DFT-r2SCAN run on wurtzite-stannite Cu₂HgGeS₄ (Pmn2₁, #31) finished: atomic volume = 19.9 Å³/atom; vs measured: Cu2HgGeS4 (I-42m): volume 19.84 Å³/atom (diffraction)
SevenNet-l3i5 (machine-learned potential) run on Cr₅Ge₃ (I4/mcm, #140) finished: heat of formation = -0.05 eV/atom